Computed values

Calculations on Mg3CdO4 (Pm-3m) (-1% biaxial strain in the (001) plane) with PBE+D3(BJ) yield a calculated energy gap of 1.09 eV.
Calculations on Mo<sub>2</sub>Co<sub>2</sub>NiSi<sub>4</sub> (#156) (+3% (0001) biaxial strain) with DFT-PBEsol yield a calculated energy gap of 0.00 eV.
Calculations on ordered Cd<sub>0.5</sub>Zn<sub>0.5</sub>S (#156) with DFT-PBEsol yield a calculated energy gap of 1.28 eV.
Calculations on PTaO<sub>4</sub> (#65) (in the unit cell of AsTaO<sub>4</sub>) with DFT-HSE06 yield a calculated energy gap of 1.41 eV.
Calculations on InNbC<sub>2</sub> (#156) (P3m1 ordering, 25% unlike pairs) with DFT-PBE yield a calculated energy gap of 0.00 eV.
Calculations on Ba<sub>3</sub>ZrTi<sub>2</sub>O<sub>9</sub> (#123) (shear strain of +1.5% between the [100] and [001] directions) with DFT-r2SCAN yield a calculated energy gap of 2.17 eV.
Calculations on BiPO<sub>4</sub> (#63) (+1.5% (010) biaxial strain) with mBJ yield a calculated energy gap of 5.28 eV. Experimentally, BiPO4 (P21/c) has an optical gap of 3.8 eV (from a Tauc plot for an indirect gap, at an unstated temperature, by diffuse reflectance, on a powder).
Calculations on rhombohedral BiAlO<sub>3</sub> (#161) with HSEsol yield a calculated energy gap of 3.94 eV.
With rSCAN, we obtain for GaAl4P5 (Cm) a calculated energy gap of 1.92 eV.
With HSE06@PBE, we obtain for HgTe (#154) a calculated energy gap of 1.12 eV. In the lab, HgTe (phase not stated) shows a band gap of 0.0 eV (zero-gap material).
With DFT-PBEsol, we obtain for InGa<sub>2</sub>PSb<sub>2</sub> (#119) (in the unit cell of InGa<sub>2</sub>PAs<sub>2</sub>) a calculated energy gap of 0.00 eV.
With DFT-PBE, we obtain for antifluorite Li2Se (Fm-3m) a calculated energy gap of 2.96 eV.
With DFT-PBEsol, we obtain for MgZn<sub>6</sub>O<sub>7</sub> (#12) (uniaxially strained by -1.2% along [010]) a calculated energy gap of 1.14 eV.
Calculations on A15 Zr<sub>3</sub>Au (#223) (+2% (110) biaxial strain) with RPBE yield a calculated energy gap of 0.00 eV. In the lab, unstrained Zr3Au (Pm-3n) shows a band gap of 0 eV (a metal, no gap).
With GW (G0W0 from PBE), we obtain for Cs2PtC2 (P-3m1) a calculated energy gap of 1.74 eV.
With GW (G0W0 from LDA), we obtain for cubic CaTiO<sub>3</sub> (#221) a calculated energy gap of 3.47 eV. Experimentally, CaTiO3 (Pnma) has a band gap of 3.4 eV (n-type).
Calculations on ordered Mo<sub>0.5</sub>W<sub>0.5</sub>N (#123) (in the unit cell of ZrWN<sub>2</sub>) with AM05 yield a calculated energy gap of 0.00 eV.
Calculations on WTaS2Se2 (P-6m2) with LDA (VWN) yield a calculated energy gap of 0.00 eV.
With HSE06@PBE, we obtain for BN (P-6m2) (at 4 GPa) a calculated energy gap of 5.61 eV. When BN (P-6m2) at ambient pressure is measured, the optical gap is 6.04 eV (deep-UV cryogenic micro-photoluminescence of the exciton).
Calculations on Ge<sub>2</sub>SiN<sub>4</sub> (#6) (+2% axial strain along [010] at fixed cross-section) with DFT-HSE06 yield a calculated energy gap of 4.44 eV.
With GW (G0W0 from LDA), we obtain for CuAlF<sub>4</sub> (#65) (under 2 GPa pressure) a calculated energy gap of 3.42 eV.
Calculations on α-AlF<sub>3</sub> (#167) (+3% (0001) biaxial strain) with HSE06@PBE yield a calculated energy gap of 9.90 eV. In experiments on unstrained AlF3 (R-3c), the band gap is 11.0 eV (approximate value).
Calculations on ordered Sn<sub>0.5</sub>Si<sub>0.5</sub>S<sub>2</sub> (#156) with DFT-r2SCAN yield a calculated energy gap of 1.19 eV.
With DFT (LDA), we obtain for Cu2InAlO4 (C2/m) a calculated energy gap of 0.99 eV.